Task: estimate the DFT-HSE06 result for substitutional As on the S site in orthorhombic BaIn₂S₂Se₂ in Cccm (substitution level 1/8).
Answer: theoretical maximum gap around the Fermi energy 1.346 eV, theoretical HOMO-LUMO gap 1.346 eV, total spin moment per cell 1 μB and largest local magnetic moment (spin contribution) 0.488 μB

Q: What does HISS+SOC give for substitutional Co on the Ir site in orthorhombic Ir₂S₃ in Pbcn (substitution level 1/16)?
A: The theoretical maximum gap around the Fermi energy is 1.832 eV and the theoretical HOMO-LUMO gap is 1.832 eV.

Task: estimate the HISS result for orthorhombic CuGeO3 in Pmma (remark: not the ground state).
Answer: theoretical maximum gap around the Fermi energy 4.350 eV, theoretical HOMO-LUMO gap 4.350 eV and largest local magnetic moment (spin contribution) 0.800 μB
Experiment gives CuGeO3 (Pmma) a band gap of 3.5 eV (orthorhombic chain germanate, optical absorption).

Task: estimate the DFT-r2SCAN result for orthorhombic Zr₃WN₆ in Cmc2₁.
Answer: theoretical maximum gap around the Fermi energy 1.888 eV and theoretical HOMO-LUMO gap 1.888 eV

Q: What does DFT-HSE06 give for rhombohedral ordered Cd₀.₅Zn₀.₅Te in R3m?
A: The theoretical maximum gap around the Fermi energy is 1.606 eV and the theoretical HOMO-LUMO gap is 1.606 eV.

Task: estimate the HISS result for Ag substituting for In in InGaZnO4 in R3m (1 in 4).
Answer: theoretical maximum gap around the Fermi energy 2.487 eV, theoretical HOMO-LUMO gap 2.487 eV, total spin moment per cell 2 μB and largest local magnetic moment (spin contribution) 0.907 μB
As measured, undoped InGaZnO4 (phase not stated) has a band gap of 3.4 eV.

Task: estimate the AM05+U result for hexagonal MgMoN₂ in P6₃/mmc.
Answer: theoretical maximum gap around the Fermi energy 0.724 eV and theoretical HOMO-LUMO gap 0.724 eV

Task: estimate the DFT-HSE06 result for substitutional Se on the O site in B1 ZnO (substitution level 1/27).
Answer: theoretical maximum gap around the Fermi energy 2.083 eV and theoretical HOMO-LUMO gap 2.083 eV
Experiment gives undoped ZnO (P63mc) a band gap of 3.2 eV (bulk).

Task: estimate the PBE0 result for a neutral Se-on-Te antisite in Hf3S2SeTe3 in P31m (27-atom cell).
Answer: theoretical maximum gap around the Fermi energy 1.476 eV and theoretical HOMO-LUMO gap 1.476 eV

Q: What does MN12-SX give for tetragonal AgBiOSe in P4/nmm?
A: The theoretical maximum gap around the Fermi energy is 1.228 eV and the theoretical HOMO-LUMO gap is 1.228 eV.
In experiments on it, the band gap is 0.96 eV (powder, optical characterization).

Q: What does r2SCAN+D4 give for K2HZnSbS4 in P-1?
A: The theoretical maximum gap around the Fermi energy is 3.152 eV and the theoretical HOMO-LUMO gap is 3.152 eV.

Q: What does DFT-PBEsol give for substitutional Sb on the Sn site in rhombohedral SrIn₂SnO₆ in R3 (substitution level 1/4)?
A: The theoretical maximum gap around the Fermi energy is 1.220 eV and the theoretical HOMO-LUMO gap is 0.000 eV.

Q: What does DD-r2SCANH give for orthorhombic Cu₂ZnSiS₄ in Pmn2₁?
A: The theoretical maximum gap around the Fermi energy is 2.885 eV and the theoretical HOMO-LUMO gap is 2.885 eV.
In experiments on it, the band gap is 3.25 eV (orthorhombic, wurtzite-derived).

Q: What does optB88-vdW give for a neutral Ga vacancy defect (site 1 of 4) in monoclinic CuGa₅Te₈ in C2 (42-atom host supercell)?
A: The theoretical maximum gap around the Fermi energy is 0.434 eV and the theoretical HOMO-LUMO gap is 0.000 eV.

Task: estimate the DFT-r2SCAN result for Al8P7As in Amm2.
Answer: theoretical maximum gap around the Fermi energy 1.784 eV and theoretical HOMO-LUMO gap 1.784 eV

Task: estimate the DFT-HSE06 result for substitutional C on the Al site in rhombohedral LaAlO₃ in R3̄c (substitution level 1/8) (remark: doubtful).
Answer: theoretical maximum gap around the Fermi energy 2.345 eV
Experimentally, undoped LaAlO3 (perovskite, R-3c) has a band gap of 5.6 eV.